Calculated properties

| Formula | Space group | Case | Functional | Remark | Result | measured |
|---|---|---|---|---|---|---|
| Bi₂O₃ | R-3c | - | DFT-r2SCAN | - | cell volume per atom 16.2 Å³/atom | Bi2O3 (P-421c): volume = 16.88 Å³/atom (diffraction) |
| CaCoGeSi₂ | I4mm | - | PBEsol+DMFT | - | largest screened d-shell local moment in the paramagnetic phase 0.076 μB; highest instantaneous on-site magnetic moment of the d electrons 1.298 μB; quasiparticle mass enhancement 1.104 | - |
| NaRhF₆ | R-3 | -0.8% biaxial strain in the (0001) plane | DFT-PBEsol | - | theoretical band gap E_g 0.00 eV | - |
| Y₃HfN₄ | Cmmm | - | r²SCAN-L | - | electronic density of states near the Fermi level (within about 0.2 eV) 0.142 states/eV per atom | - |
| KHF₂ | R-3m | - | SevenNet-0 (machine-learned potential) | - | E_f -2.29 eV/atom | KHF2 (alpha): formation enthalpy = -927.68 kJ/mol (298 K) |
| Cd₄Zn₂Se₂Te₃S | P1 | +2% biaxial strain in the (100) plane, other dimensions held | MACE-MPA-0 (machine-learned potential) | - | min. optical phonon freq. at Γ (imag. as negative) 38.80 cm-1 | - |
| Mn₂FeSn | F-43m | - | DFT-HSE06 | - | E_f 0.17 eV/atom | - |
| GaVO₄ | P2/c | - | DFT-HSE06 | - | theoretical minimum direct energy gap 2.914 eV | - |
| ZnMoO4 | I41/a | - | DFT (LDA) | - | electron effective mass m* 0.98 m_e | - |
| LaZnAl | Imm2 | - | DFT-r2SCAN | doubtful | bulk resistivity at room temperature 61.8 μΩ cm | - |
| NbSn₂ | I4/mmm | - | BEEF-vdW | doubtful: it includes the strain energy of another functional's geometry | E_f -0.02 eV/atom | - |
| ZnO | F-43m | +4.5% uniaxial strain along [001], other dimensions held | HSE12s | - | theoretical minimum direct energy gap 2.663 eV | unstrained ZnO (zinc blende, F-43m): band gap = 3.27 eV |
| SnSi3 | P3m1 | - | DFT-r2SCAN | - | a-axis length 4.025 Å; lattice constant c 6.689 Å; ρ_calc 3.592 g cm⁻³; average nearest-neighbor distance 2.422 Å; shortest center-to-vertex distance in the Si coordination polyhedron 2.362 Å; longest Si–X distance (X = first-shell neighbor) 2.607 Å | - |
| SrAuSb | P-6m2 | +1.6% uniaxial strain along [11-20] | DFT-r2SCAN | - | lattice constant c 13.25 Å; ρ_calc 7.883 g cm⁻³; average nearest-neighbor distance 2.968 Å; shortest center-to-vertex distance in the Au coordination polyhedron 2.724 Å; longest Au–X distance (X = first-shell neighbor) 2.738 Å; average lateral strain -0.450 % | - |
| FeNi₂HgN | P4/mmm | on the lattice of FeNi2ZnN | PBEsol+SOC | - | net magnetization 0.38 μB/atom | - |
| Sc₃N₂ | P-3m1 | - | PET-OMat-S (machine-learned potential) | without LO-TO splitting | highest phonon wavenumber at q = 0 (without LO–TO splitting) 530 cm-1 | - |